First-principles data

GGA-PBE predicts that a (11-20) slab of niccolite (NiAs) (film thickness 5.5 Å) has a N(E) within ~0.4 eV of E_F of 0.670 states/eV per atom.

GGA-PBEsol predicts that face-centered cubic Co has a N(E) within ~0.4 eV of E_F of 1.139 states/eV per atom, a degree of spin polarisation around E_F of -60.56 % and a maximum local spin moment of 1.658 Bohr magnetons. Measurements on Co (cubic close-packed (fcc), nanocrystalline, Fm-3m) find an ordered moment of 1.8 μB (film, 21.6 nm, for Co, 300 K, SQUID magnetometry).